Calculated properties

Crystal, Space group, System, Method, Remark, Theoretical band-gap energy [eV], experimental value
1T-PdTe2, -, structure from r2SCAN with the rVV10 vdW correction, HSE06 with spin-orbit coupling, -, 0.00, "band gap 0 eV (a metal, no gap)"
perovskite ZrBaS3, #62, structure from r2SCAN with the rVV10 vdW correction, PBE0, -, 2.46, "band gap 1.78 eV (powder, diffuse reflectance)"
tetragonal Cd3P2, -, -, hybrid DFT (HSE06), -, 0.66, band gap 0.55 eV (bulk)
yellow-phase PbCsI3, -, structure from r2SCAN with the rVV10 vdW correction, PBE0, -, 3.85, -
rock-salt MnO, Fm-3m, -, hybrid DFT (HSE06), -, 2.94, band gap 3.6 eV
modified-fluorite RuO2, -, -, revPBE+D3, -, 0.00, "RuO2 (rutile, P42/mnm): band gap 0 eV (metallic, no gap)"
Mg10Si3O18H4, #34, -, PBE0, -, 7.86, -
CdEuGeSe4, #40, structure from r2SCAN with the rVV10 vdW correction, CAM-B3LYP, -, 4.50, band gap 2.25 eV (orthorhombic)
ZrCl4, P2/c, -, HSEsol, -, 5.04, -
KTA (KTiO5As), -, -, r2SCAN+D3, -, 3.61, "optical gap 3.15 eV (along c, polarized transmission)"
yttrium nickel antimonide (YNiSb), #216, r2SCAN-optimized structure, HISS, -, 0.44, -
c-BAs, -, r2SCAN-optimized structure, "r2SCAN's gap plus its shift to 300 K, by r2SCAN's harmonic phonons, and in part a learned potential's expansion of a structure that it relaxed and DFT didn't", -, 1.26, "band gap 1.82 eV (cubic (zinc blende), single crystal, 300 K, UV-visible absorption)"
CuAlTe2, I-42d, -, revPBE+D3, -, 1.42, band gap 2.06 eV (approximate)
orthorhombic I, #64, -, "HSE06, corrected for spin-orbit coupling", -, 1.82, band gap 1.3 eV
α-MnS, Fm-3m, on the r2SCAN structure, HLE17, -, 2.13, -
RuIn3 intermetallic, #136, r2SCAN-optimized structure, "G0W0@r2SCAN, plus r2SCAN's shift by spin-orbit coupling", -, 0.49, -
beta-GaS, P63/mmc, -, PBE0, -, 3.60, band gap 2.4 eV (approximate)
cubic GaN, -, -, vdW-DF2, -, 1.17, "band gap 3.23 eV (zincblende, direct, modulated photoreflectance)"
LiInS2, Pna21, -, r2SCAN0, -, 4.36, band gap 3.57 eV (orthorhombic)
CaAl2Si2O7(OH)2·H2O, Cmcm, -, RPBE, -, 5.10, -
rock-salt LuN, -, r2SCAN-optimized structure, r2SCAN with spin-orbit coupling, -, 0.16, band gap 1.6 eV (rock-salt)
Ni3TeO6, #146, -, HSE06+D3, D3 may have made this false, 3.61, "band gap 2.6 eV (single crystal, optical transmittance)"
columbite-type Nb2MgO6, -, -, DFT (PBEsol), -, 3.67, "optical gap 4.2 eV (single crystal, 15 K, optical absorption edge)"
cesium terbium cadmium selenide (CsTbCdSe3), #63, structure from r2SCAN with the rVV10 vdW correction, HISS, 4f levels left out, 3.46, "band gap 2.67 eV (single crystal, (010) face)"
rock-salt EuTe, -, -, DFT (PBEsol), -, 0.00, "optical gap 2.0 eV (300 K, absorption edge, Eu 4f to 5d)"
Mg2GeSe4, Pnma, on the r2SCAN structure, HSE06 with spin-orbit coupling, -, 2.32, "band gap 2.02 eV (orthorhombic, single crystal)"
zinc arsenide (ZnAs2), #14, r2SCAN-optimized structure, hybrid DFT (HSE06), -, 0.92, "band gap 1.05 eV (a direct gap, at an unstated temperature, from exciton absorption spectra)"
alpha-GaAgO2, -, -, PBE+D3, -, 0.62, "optical gap 2.4 eV (powder, optical onset)"
Dy2Ba3P4S16, #60, -, vdW-DF3-opt2, 4f levels left out, 2.21, -
eulytine-type Bi4Ge3O12, -, r2SCAN-optimized structure, PBE0, -, 5.67, "band gap 4.1 eV (eulytite, 298 K, approximate value)"
tetragonal YLiF4, -, r2SCAN-optimized structure, r2SCAN0, -, 11.58, "optical gap 10.7 eV (single crystal, reflection spectra)"
NdTe2, P4/nmm, -, r2SCAN+D4, 4f levels left out, 0.00, band gap 0.48 eV